| compound | space group | system | theory | remark | result | measured |
|---|---|---|---|---|---|---|
| orthorhombic platinum silicide | - | (001) facet, film thickness 11.9 Å | RPBE | - | electronic density of states near the Fermi level (within about 0.2 eV) 0.319 states/eV per atom | - |
| TiTaNbC<sub>3</sub> | I4mm | - | r2SCAN+rVV10 | - | electronic density of states near the Fermi level (within about 0.2 eV) 0.315 states/eV per atom | - |
| CoCuAl | F-43m | (110) facet, film thickness 9.7 Å | optB86b-vdW | doubtful | electronic density of states near the Fermi level (within about 0.2 eV) 0.692 states/eV per atom | - |
| FeB-type lanthanum monosilicide | - | (010) facet, film thickness 5.9 Å | PBE+D4 | - | electronic density of states near the Fermi level (within about 0.2 eV) 1.034 states/eV per atom | - |
| Sb (antimony) | - | (0001) thin film, film thickness ~15 Å | DFT-PBE | doubtful | electronic density of states near the Fermi level (within about 0.2 eV) 0.121 states/eV per atom | - |
| lithium-intercalated graphite (LiC<sub>6</sub>) | - | (10-10) facet, film thickness 7.5 Å | rSCAN | - | electronic density of states near the Fermi level (within about 0.2 eV) 0.268 states/eV per atom | - |
| Fe<sub>3</sub>Si (triiron silicide) | Fm-3m | - | BLYP | - | electronic density of states near the Fermi level (within about 0.2 eV) 0.709 states/eV per atom; average band velocity magnitude at E<sub>F</sub> 2.704 10⁵ m/s; spin polarization around the Fermi energy -12.84 %; largest local magnetic moment (spin contribution) 2.440 Bohr magnetons | ordered moment = 1.35 μB (DO3 ordered, for Fe, polarized neutron diffraction) |
| Ag (elemental silver) | C2/m | - | PBE+D3(BJ) | - | electronic density of states near the Fermi level (within about 0.2 eV) 0.274 states/eV per atom; average band velocity magnitude at E<sub>F</sub> 13.91 10⁵ m/s | - |
| WC-type niobium mononitride | - | (11-20) facet, film thickness 10.3 Å | DFT-PBEsol | - | electronic density of states near the Fermi level (within about 0.2 eV) 0.454 states/eV per atom | - |
| Li (lithium metal) | Fm-3m | (001) facet, film thickness 15.1 Å | DFT (LDA) | - | electronic density of states near the Fermi level (within about 0.2 eV) 0.444 states/eV per atom | - |
| Mo<sub>3</sub>Sn | P6<sub>3</sub>/mmc | - | DFT-PBEsol | - | electronic density of states near the Fermi level (within about 0.2 eV) 0.660 states/eV per atom | - |
| B27 titanium monosilicide | - | (001) facet, film thickness 4.9 Å | DFT (LDA) | - | electronic density of states near the Fermi level (within about 0.2 eV) 1.181 states/eV per atom | - |
| rhombohedral MgSiTe3 | R3m | 2D slab, 1 layer thick | DFT (LDA) | - | electronic density of states near the Fermi level (within about 0.2 eV) 0.426 states/eV per atom | - |
| CuZn | - | (110) film, about 8 Å thick, with Ti for the outermost Cu | DFT (LDA) | - | electronic density of states near the Fermi level (within about 0.2 eV) 1.071 states/eV per atom | - |
| PtPd2Ni3Si3 | Amm2 | (010) surface, 15.9 Å film | DFT-PBE | - | electronic density of states near the Fermi level (within about 0.2 eV) 0.306 states/eV per atom | - |
| In (indium) | - | (001) thin film, t ≈ 13 Å, outermost In atoms replaced with Sn | DFT-PBEsol | - | electronic density of states near the Fermi level (within about 0.2 eV) 0.355 states/eV per atom | - |
| Cu<sub>3</sub>Sn | P6<sub>3</sub>/mmc | (0001) facet, film thickness 4.3 Å | DFT-PBE | - | electronic density of states near the Fermi level (within about 0.2 eV) 0.426 states/eV per atom | - |
| CrB-type nickel monoboride | - | (001) facet, film thickness 8.9 Å | DFT-PBE | - | electronic density of states near the Fermi level (within about 0.2 eV) 0.294 states/eV per atom | - |
| TiNbO<sub>4</sub> | Cmmm | - | DFT-PBE | - | electronic density of states near the Fermi level (within about 0.2 eV) 0.557 states/eV per atom | - |
| InPbTe<sub>2</sub> | R-3m | (11-20) facet, film thickness 6.8 Å | DFT-PBE | doubtful | electronic density of states near the Fermi level (within about 0.2 eV) 0.355 states/eV per atom | - |
| AgAl | P-6m2 | (11-20) surface, 8.8 Å film | DFT-PBE | - | electronic density of states near the Fermi level (within about 0.2 eV) 0.418 states/eV per atom | - |
| SrAg2 | - | (110) film, about 8 Å thick, with Zn for the outermost Ag | DFT-PBE | doubtful | electronic density of states near the Fermi level (within about 0.2 eV) 0.502 states/eV per atom | - |
| YTiGe | P4/nmm | (100) facet, film thickness 10.0 Å | revPBE | - | electronic density of states near the Fermi level (within about 0.2 eV) 1.270 states/eV per atom | - |
| TiTaRu<sub>2</sub> | P4/mmm | - | DFT-r2SCAN | - | electronic density of states near the Fermi level (within about 0.2 eV) 0.697 states/eV per atom; average band velocity magnitude at E<sub>F</sub> 3.342 10⁵ m/s | - |